{"formula": "MgCd2Se3", "sg": "Cmc21", "xc": "r2SCAN", "volume [Å³/atom]": 28}
{"formula": "As1 Mg2 P3 Si2", "sg": "C2", "xc": "LDA", "volume [Å³/atom]": 21}
{"formula": "Br1 Cl3 In2 Se1", "sg": "Fmm2", "xc": "PBEsol", "volume [Å³/atom]": 30}
{"formula": "H1 O2 Rh1", "sg": "Pmn2₁", "xc": "r²SCAN+D3(BJ)", "lowest optical-branch frequency at the BZ center (negative for an imaginary mode) [1/cm]": 164.7}
{"formula": "SrRh2As2", "sg": "P3221", "xc": "PBEsol", "remark": "without LO-TO splitting", "highest Γ-point phonon frequency [1/cm]": 326}
{"formula": "Al1 Cu1 Hg2 Te4", "sg": "I4̄2m", "xc": "LDA", "E_form [eV/atom]": -0.2}
{"formula": "Au1 Cu2 In2 Pd1 Zr2", "sg": "P4̄m2", "xc": "HSE12s", "near-Fermi-level density of states (DOS, window half-width ≈ 0.2 eV) [states/eV per atom]": 0.188}
{"formula": "La1 O8 V2 Y1", "sg": "I4̄m2", "xc": "r2SCAN", "remark": "doubtful", "directionally averaged hole effective mass (harmonic mean) [m_e]": 4.184}
{"formula": "CdAg2SnS4", "sg": "I-4", "xc": "OFR2", "remark": "doubtful: it includes the strain energy of another functional's geometry", "E_form [eV/atom]": -0.4, "expt.": "CdAg2SnS4 (phase not stated): formation enthalpy = -383.3 kJ/mol (298 K)"}
{"formula": "Co2 P2 Rb1", "sg": "I4/mmm", "xc": "HSE06", "near-Fermi-level density of states (DOS, window half-width ≈ 0.2 eV) [states/eV per atom]": 0.202}
{"formula": "aluminum orthovanadate (AlVO₄)", "sg": "F4̄3m", "case": "(001) plane strained biaxially by -1%", "xc": "MS2", "theoretical electronic band gap [eV]": 3.7}
{"formula": "V3Cu2", "sg": "I4/mmm", "xc": "PBEsol", "lowest optical-branch frequency at the BZ center (negative for an imaginary mode) [1/cm]": 152.0, "phonon resistivity ρph perpendicular to c at T = 300 K [μΩ cm]": 25.30, "phonon-limited resistivity along the c axis at 300 K [μΩ cm]": 50.12, "λ": 0.460, "electron MFP at 300 K [nm]": 3.666}
{"formula": "ordered Al₀.₂₅In₀.₇₅P", "sg": "P4̄3m", "xc": "PBEsol", "lowest optical-branch frequency at the BZ center (negative for an imaginary mode) [1/cm]": 64.02, "signed birefringence (nε − nω)": 0.000}
{"formula": "bcc barium metal", "case": "(001) plane strained biaxially by +3%", "xc": "LDA", "volume [Å³/atom]": 56, "expt.": "unstrained Ba (Im-3m): volume = 63.44 Å³/atom (300 K, diffraction)"}
{"formula": "Ag1 Si1", "sg": "P2₁/m", "xc": "r2SCAN", "volume [Å³/atom]": 18}
{"formula": "C2 Co4 Ru2 Sc1 Zr1", "sg": "I4/mmm", "xc": "MACE-MPA-0 (machine-learned potential)", "E_form [eV/atom]": -0.3}
{"formula": "Cr1 Ga2 S4", "sg": "P3̄m1", "xc": "rVV10", "E_form [eV/atom]": -0.7}
{"formula": "Rh1 Ta2 Zr2", "sg": "I4/mmm", "xc": "r2SCAN", "c-axis resistivity scaling figure of merit (ρ0λ) [10⁻¹⁶ Ω m²]": 20.33}
{"formula": "Bi3 Cd2 K1 Mg2", "sg": "R3̄m", "xc": "PBEsol", "volume [Å³/atom]": 32}
{"formula": "D019 WCo₃", "sg": "P6₃/mmc", "case": "(0001) plane strained biaxially by -3%", "xc": "HSE06", "remark": "doubtful", "total energy per atom referenced to zero strain [meV atom⁻¹]": 45.89, "average in-plane stress (tensile positive) [GPa]": -22.86}
{"formula": "As5 Ga4 In2 P1", "sg": "Pmm2", "xc": "r2SCAN", "remark": "without LO-TO splitting", "highest Γ-point phonon frequency [1/cm]": 359}
{"formula": "Cs1 S2 Sc1", "sg": "P6₃/mmc", "xc": "HSE06", "theoretical Eg^dir [eV]": 3.501}
{"formula": "Ba3 Cl2 I1 P3 Sr3", "sg": "Cm", "xc": "r2SCAN", "remark": "doubtful: two programs disagree under PBEsol", "directionally averaged hole effective mass (harmonic mean) [m_e]": 2.457}
{"formula": "Zr3S3Se2Te", "sg": "Cm", "case": "-0.75% biaxial strain in the (001) plane", "xc": "vdW-DF-cx", "theoretical electronic band gap [eV]": 0.0}
{"formula": "Al1 As1 In2 P2", "sg": "I4̄m2", "case": "at 3 GPa", "xc": "DD-RSH-CAM", "theoretical Eg^dir [eV]": 1.870}
{"formula": "CuPt-ordered In₀.₅Al₀.₅P", "case": "biaxially strained by -3% in the (0001) plane, cell otherwise fixed", "xc": "HSE06", "theoretical electronic band gap [eV]": 1.8, "expt.": "In0.5Al0.5P (alloy, F-43m): smallest direct gap = 2.61 eV (film, 6e+17 carriers per cm³, p-type cladding layer in laser structure, photoreflectance)"}
{"formula": "MnAl", "sg": "Cmcm", "xc": "PET-OMat-S (machine-learned potential)", "volume [Å³/atom]": 14}
{"formula": "NaBeAs", "sg": "P4/nmm", "xc": "PBEsol", "Debye temperature derived from elastic moduli [K]": 391.4}
{"formula": "Ag1 Cu1 In2 S1 Se1 Te2", "sg": "P1", "xc": "r²SCAN0", "theoretical electronic band gap [eV]": 1.8}
{"formula": "Co1 Fe1 Si1 Ta1", "sg": "F4̄3m", "xc": "BEEF-vdW", "theoretical electronic band gap [eV]": 0.0}
{"formula": "Au1 O2 Rb1", "sg": "Cmcm", "xc": "PBEsol", "highest zone-center phonon frequency of the computed cell [1/cm]": 600.8}
{"formula": "MgRuO4", "sg": "Pnc2", "case": "+1.6% biaxial strain in the (001) plane, other dimensions held", "xc": "r2SCAN", "average distance from each atom to its closest neighbor [angstrom]": 1.890, "smallest first-neighbour distance of magnesium [angstrom]": 2.046, "longest Mg–neighbour distance in the first coordination sphere [angstrom]": 2.124}